First-principles data

With r2SCANh, we obtain for monoclinic TlBO3 (C2/c) a cell volume per atom of 11 Å3/atom.
With r2SCAN, we obtain for CaCuSb (P63/mmc) a cell volume per atom of 23 Å3/atom. In experiments on it, the volume is 23.29 Å³/atom (diffraction).